DFT results

crystal; symmetry; case; method; average volume per atom [A^3/atom]; measured
tetragonal PtTi₄Al₅; #83; -1.2% strain applied along the [001] axis; r2SCAN-L; 15.7; -
orthorhombic Co₄PtCu; #25; -; EAM (force field); 11.7; -
Cd2SeTe; P-4m2; +2% uniaxial strain along [100]; LDA; 30.6; -
tetragonal In₃GaSb₄; #121; -1% strain applied along the [110] axis; r²SCAN; 33.4; -
A15 Nb₃Al; -; external pressure of 1.5 GPa; PBEsol; 16.9; -
Ti₂ZnN MAX phase; -; -; LDA; 12.5; -
trigonal BaLuP₂O₈; #164; +1% equibiaxial strain in (0001); r2SCAN+D4; 15.7; -
tetragonal Au₄Si; #87; -; HISS+SOC; 16.9; -
tetragonal LaNiAs₂; #129; -; r²SCAN; 20.5; -
tetragonal InO; #92; -; r²SCAN; 22.0; -
tetragonal C₄H₈I₄Sn; #114; external pressure of 4.5 GPa; optPBE-vdW; 15.7; C4H8I4Sn (P-421c) at ambient pressure: volume 19.25 Å³/atom (298 K, diffraction)
tetragonal Mn₇Os; #139; -; PBEsol; 11.1; -